First-principles data

According to PBE+D3(BJ), NaI (P63/mmc) has a mass density of 3.138 g/cm³, a mean nearest-neighbour (NN) spacing of 3.085 angstrom, a unit cell dimension a of 5.344 angstrom, a length of lattice vector c of 6.414 angstrom and a shortest Na nearest-neighbor distance of 3.085 angstrom. Experimentally, NaI (Fm-3m) has a density of 3.667 g/cm³.

At the rev-vdW-DF2 level, GaN (P63/mmc) shows a mass density of 4.395 g/cm³, a mean nearest-neighbour (NN) spacing of 1.849 angstrom, a unit cell dimension a of 3.203 angstrom and an average distance from the Ga site to its 3 nearest neighbors of 1.849 angstrom. Measurements on GaN (wurtzite, P63mc) find a density of 6.15 g/cm³.

At the PBE level, Au4Cd (R-3m) shows a mass density of 16.17 g/cm³, a mean nearest-neighbour (NN) spacing of 2.938 angstrom, a unit cell dimension a of 2.989 angstrom, a length of lattice vector c of 35.86 angstrom and an average distance from the Cd site to its 12 nearest neighbors of 2.980 angstrom.

According to r2SCAN, Sr3Si2Sb4 (C2/c, No. 15) has a mass density of 4.527 g/cm³, a mean nearest-neighbour (NN) spacing of 2.786 angstrom, a unit cell dimension a of 9.768 angstrom, a b-axis lattice constant of 18.18 angstrom, a length of lattice vector c of 7.959 angstrom and a cell angle beta (conventional cell) of 123.2 deg.

According to PBEsol, IrAl3 (C2/m) has a mass density of 7.827 g/cm³, a mean nearest-neighbour (NN) spacing of 2.606 angstrom, a unit cell dimension a of 8.820 angstrom, a b-axis lattice constant of 2.904 angstrom, a length of lattice vector c of 4.576 angstrom and a cell angle beta (conventional cell) of 98.48 deg.

At the PBE level, TiZr5N6 (C2/m, No. 12) shows a mass density of 6.916 g/cm³, a mean nearest-neighbour (NN) spacing of 2.248 angstrom, a unit cell dimension a of 14.03 angstrom, a b-axis lattice constant of 3.220 angstrom, a length of lattice vector c of 6.422 angstrom and a cell angle beta (conventional cell) of 103.2 deg.

According to PBEsol, 9R Li (R-3m, No. 166) has a mass density of 0.569 g/cm³, a mean nearest-neighbour (NN) spacing of 3.047 angstrom, a unit cell dimension a of 3.047 angstrom, a length of lattice vector c of 22.67 angstrom and a shortest Li nearest-neighbor distance of 3.047 angstrom. As measured, it has a = 3.101, c = 22.765 Å (9-layer polytype, polycrystal, 20 K, neutron powder diffraction by Berliner et al.). As measured, Li (Im-3m) has a density of 0.534 g/cm³ (specific gravity).

At the PBE level, PbSi4C5 (P3m1, No. 156) shows a mass density of 5.277 g/cm³, a mean nearest-neighbour (NN) spacing of 1.915 angstrom, a unit cell dimension a of 3.215 angstrom, a length of lattice vector c of 13.35 angstrom and an average distance from the Pb site to its 4 nearest neighbors of 2.188 angstrom.

According to PBE, MnGeSe3 (R3, No. 146) (remark: not the ground state) has a mass density of 5.570 g/cm³, a mean nearest-neighbour (NN) spacing of 2.533 angstrom, a unit cell dimension a of 6.568 angstrom, a length of lattice vector c of 17.45 angstrom and an average distance from the Se site to its 4 nearest neighbors of 2.613 angstrom.

According to PBE, MoSi2-type Hf2Cu (I4/mmm, No. 139) has a mass density of 12.38 g/cm³, a mean nearest-neighbour (NN) spacing of 2.849 angstrom, a unit cell dimension a of 3.176 angstrom, a length of lattice vector c of 11.19 angstrom and an average distance from the Cu site to its 8 nearest neighbors of 2.849 angstrom. Measurements on Hf2Cu (I4/mmm) find a = 3.17, c = 11.133 Å (MoSi2 type).

According to PBEsol, GaSb has a mass density of 5.568 g/cm³, a mean nearest-neighbour (NN) spacing of 2.647 angstrom, a unit cell dimension a of 6.113 angstrom and a shortest Ga nearest-neighbor distance of 2.647 angstrom. Experiment gives it a density of 5.613 g/cm³ (cubic, 298 K) and a = 6.1 Å (zincblende, 298 K).

At the PBEsol level, GeInSbS4 (I-4m2) shows a mass density of 4.773 g/cm³, a mean nearest-neighbour (NN) spacing of 2.578 angstrom, a unit cell dimension a of 5.395 angstrom, a length of lattice vector c of 10.46 angstrom and an average distance from the In site to its 6 nearest neighbors of 2.653 angstrom.